Simulation summary

Compound & Case & measured & Functional & Cell volume per atom [Å³/atom] \\
\hline
η2-AlCu & +0.8% biaxial strain in the (100) plane & unstrained AlCu (C2/m): volume 14.03 Å³/atom (diffraction) & PET-OMat-S (machine-learned potential) & 14.1 \\